First-principles data

HSE06 hybrid DFT predicts that an Au-for-Pt substitution (site 1 of 2) in D024 TiPt3 (doped with 8.33% gold) has a DOS near E_F (about ±0.4 eV) of 0.311 states/eV per atom.
DFT (PBEsol) predicts that BaMg3Ga2 intermetallic [P-1] has a DOS near E_F (about ±0.4 eV) of 0.482 states/eV per atom.
optPBE-vdW predicts that a neutral H interstitial in barium copper oxide (Ba2CuO4) [I4/mmm] (supercell of 35 atoms) (remark: doubtful: the average over energy may be far from the value at the Fermi level itself, and can even change the other way) has a DOS near E_F (about ±0.4 eV) of 0.504 states/eV per atom.
BLYP predicts that a Pb-for-Fe substitution in B2 CoFe (site fraction 1/16) has a DOS near E_F (about ±0.4 eV) of 0.916 states/eV per atom, a spin polarisation near the Fermi level of -65.40 %, a net spin magnetization integrated over the cell of 66.52 μ_B and a maximum site-projected spin moment of 2.687 μ_B.
DFT (PBEsol) gives an ultrathin sheet of GeTe a DOS near E_F (about ±0.4 eV) of 0.001 states/eV per atom.
DFT (PBEsol) predicts that a neutral Ca vacancy in calcium magnesium nitride (Ca6Mg2N) [Fm-3m] (supercell of 36 atoms) has a DOS near E_F (about ±0.4 eV) of 0.838 states/eV per atom.
DFT (PBEsol) predicts that a Br-for-S substitution (site 3 of 3) in lanthanum titanium aluminum sulfide (La3TiAlS7) [P63] (site fraction 1/14) has a DOS near E_F (about ±0.4 eV) of 0.289 states/eV per atom, a net spin magnetization integrated over the cell of 4.418 μ_B and a maximum site-projected spin moment of 1.151 μ_B.
AM05 gives V8CdIr7 [C2/m] (far pair) a DOS near E_F (about ±0.4 eV) of 0.949 states/eV per atom.
GAM predicts that Ru2PtAl3 intermetallic [Cmmm] has a DOS near E_F (about ±0.4 eV) of 0.391 states/eV per atom.
DFT (PBEsol) predicts that a Cd-for-Al substitution (next to 4 Cu) in CoCu3Al5 intermetallic [C2] (site fraction 1/20) has a DOS near E_F (about ±0.4 eV) of 0.569 states/eV per atom, a spin polarisation near the Fermi level of -31.15 %, a net spin magnetization integrated over the cell of 3.565 μ_B and a maximum site-projected spin moment of 0.988 μ_B.
DFT (PBEsol) predicts that a neutral Au-on-La antisite defect in La2Pt2Au intermetallic [P4/mbm] (supercell of 30 atoms) has a DOS near E_F (about ±0.4 eV) of 0.498 states/eV per atom.
HSE06 hybrid DFT gives a neutral Ti vacancy in TiMnAl2 [P4/mmm] (32-atom cell) a DOS near E_F (about ±0.4 eV) of 0.378 states/eV per atom, a spin polarisation near the Fermi level of -24.33 % and a maximum site-projected spin moment of 3.725 μ_B.
r2SCAN meta-GGA gives a neutral La-on-Ag antisite in La4Ag2O [I4/mmm] (35-atom cell) a DOS near E_F (about ±0.4 eV) of 0.825 states/eV per atom.
DFT (PBEsol) gives an As-for-P substitution (3-fold site) in barium copper phosphide (Ba3Cu4P4) [P-3m1] (site fraction 1/12) a DOS near E_F (about ±0.4 eV) of 0.442 states/eV per atom.
HSE06 hybrid DFT predicts that a F-for-Cl substitution in YbH2O2Cl [P21/m] (site fraction 1/4) has a DOS near E_F (about ±0.4 eV) of 0.372 states/eV per atom.
As measured, CoPt (P4/mmm) has an ordered moment of 1.7 μB (for Co, on a powder). r²SCAN+SOC predicts that L10 CoPt has a DOS near E_F (about ±0.4 eV) of 0.851 states/eV per atom, a maximum site-projected spin moment of 2.099 μ_B and a maximum absolute local orbital moment of 0.101 μ_B.
DFT (PBEsol) gives a neutral B interstitial in MnIr3 intermetallic [I4/mmm] (supercell of 32 atoms) a DOS near E_F (about ±0.4 eV) of 0.894 states/eV per atom, a spin polarisation near the Fermi level of -1.20 %, a net spin magnetization integrated over the cell of 0.452 μ_B and a maximum site-projected spin moment of 2.336 μ_B.
DFT-LDA gives a Bi-for-Te substitution (next to 1 Cd, 1 Pb and 4 Sn) in lead cadmium tin telluride (Pb2CdSnTe4) [P4mm] (site fraction 1/16) a DOS near E_F (about ±0.4 eV) of 0.246 states/eV per atom.
HISS+SOC gives a neutral Sc interstitial in Sc3InO2 [Pmmn] (24-atom cell) a DOS near E_F (about ±0.4 eV) of 0.394 states/eV per atom.
HISS gives V3Ni5 intermetallic [Pbam] a DOS near E_F (about ±0.4 eV) of 0.607 states/eV per atom.
HSE06 hybrid DFT predicts that a Fe-for-Co substitution in CoPd7 intermetallic [C2/m] (site fraction 1/4) has a DOS near E_F (about ±0.4 eV) of 0.504 states/eV per atom, a spin polarisation near the Fermi level of -54.04 %, a net spin magnetization integrated over the cell of 20.82 μ_B and a maximum site-projected spin moment of 3.839 μ_B.
r2SCAN meta-GGA predicts that a Zn-for-Ru substitution in calcium ruthenium oxide (Ca2Ru2O7) [I41/amd] (site fraction 1/8) has a DOS near E_F (about ±0.4 eV) of 0.683 states/eV per atom.
r2SCAN meta-GGA predicts that a neutral Cu vacancy in Pt2CuAl intermetallic [I4/mmm] (supercell of 32 atoms) has a DOS near E_F (about ±0.4 eV) of 0.262 states/eV per atom.
DFT-LDA predicts that a neutral Pt vacancy in platinum palladium germanide (Pt4Pd5Ge4) [P-1] (supercell of 26 atoms) has a DOS near E_F (about ±0.4 eV) of 0.358 states/eV per atom.
DFT (PBEsol) gives a neutral O interstitial in WMo intermetallic [R3] (supercell of 32 atoms) a DOS near E_F (about ±0.4 eV) of 0.596 states/eV per atom.
HSE06 hybrid DFT predicts that Mg2Pd8Zn intermetallic [P4/mmm] has a DOS near E_F (about ±0.4 eV) of 0.532 states/eV per atom.
r2SCAN meta-GGA predicts that a neutral Sr vacancy in BaSrAu4 [P6/mmm] (24-atom cell) has a DOS near E_F (about ±0.4 eV) of 0.258 states/eV per atom.
rev-vdW-DF2 gives a S-for-Se substitution (site 4 of 6) in Pt5Se6Te4 [P3m1] (site fraction 1/18) a DOS near E_F (about ±0.4 eV) of 0.319 states/eV per atom.
MS2 predicts that C15 ScIr2 [Fd-3m] has a DOS near E_F (about ±0.4 eV) of 0.784 states/eV per atom.
r2SCAN meta-GGA predicts that Fe7Co intermetallic [P-6m2] (remark: doubtful: the cells may be in different spin or electronic states, so their differences needn't come from the stated change) has a DOS near E_F (about ±0.4 eV) of 1.330 states/eV per atom.
HISS predicts that C substituting for N (site 1 of 5) in InAl5N5As [P3m1] (1 in 15) has a DOS near E_F (about ±0.4 eV) of 0.041 states/eV per atom.
rVV10 gives TaMo3Se7Te [P1] a DOS near E_F (about ±0.4 eV) of 0.391 states/eV per atom.